Computed values

Formula, Space group, System, experiment, Method, Remark, Highest zone-center phonon frequency [cm-1]
tetragonal PbGeP2, I-42d, using the CdGeP2 cell parameters, -, SevenNet-l3i5 (machine-learned potential), without LO-TO splitting, 400
La2NiZn, Amm2, -, -, PET-OMat-S (machine-learned potential), without LO-TO splitting, 170
trigonal HfZr3CN3, P3m1, -, -, SevenNet-l3i5 (machine-learned potential), without LO-TO splitting, 715
In2AlBi3, Cm, on the lattice of In2AlSb3, -, GGA-PBEsol, without LO-TO splitting, 234
trigonal HfSn3S3Se5, P3m1, -, -, rVV10, without LO-TO splitting, 297
tetragonal CuAgZnGeS4, I-4, -, -, PET-OMAD-S (machine-learned potential), without LO-TO splitting, 357
tetragonal RhPt2Sn, P4/mmm, +2.4% [110] uniaxial strain, -, r²SCAN, without LO-TO splitting, 198
tetragonal Mg2PbZnSe4, I-42m, -, -, HISS+SOC, without LO-TO splitting, 270
monoclinic InScGe2O7, C2, -, -, r²SCAN, without LO-TO splitting, 1002
orthorhombic NaCuSe, Cmcm, -, -, r²SCAN, without LO-TO splitting, 311
Al2WO6, P-31m, at 5 GPa, -, GGA-PBEsol, without LO-TO splitting, 881
hexagonal ordered Si0.5Sn0.5, P63mc, -1.5% (0001) biaxial strain, -, GGA-PBEsol, without LO-TO splitting, 355
tetragonal Sc3RuCu2, P4/mmm, -, -, GGA-PBEsol, without LO-TO splitting, 292
Cu3TaTe4, P-43m, -, -, GGA-PBEsol, without LO-TO splitting, 225
Pt5Au, P4/mmm, -1.2% biaxial strain in the (001) plane, -, EAM (force field), without LO-TO splitting, 147
Ac2O3, P-3m1, at 4 GPa, -, PET-OMat-S+D3(BJ) (machine-learned potential), without LO-TO splitting, 443
monoclinic GaAlBiSb, Cc, sheared by +1.5% between the [001] and [010] axes, -, r²SCAN, without LO-TO splitting, 309
tetragonal Sc2TiSiC, P4/mmm, -, -, HSE06, without LO-TO splitting, 644
tetragonal Mg3Sc2Ru, P4/mmm, -, -, r²SCAN, without LO-TO splitting, 295
monoclinic Zr2HgI2Br2, C2/m, -, -, PET-OMAD-S (machine-learned potential), without LO-TO splitting, 229
trigonal GaSnO3, P-31m, -, -, r²SCAN, without LO-TO splitting, 684
SrLaAg2Si2, P-3m1, -, -, HSE06, without LO-TO splitting, 264
LaNiPtGa, R3m, -, -, SevenNet-0 (machine-learned potential), without LO-TO splitting, 214
monoclinic BTO, P21/m, -, "BaTiO3 (tetragonal perovskite, P4mm): highest zone-centre phonon = 520 cm⁻¹ (powder, 300 K, Raman spectroscopy)", r²SCAN, without LO-TO splitting, 820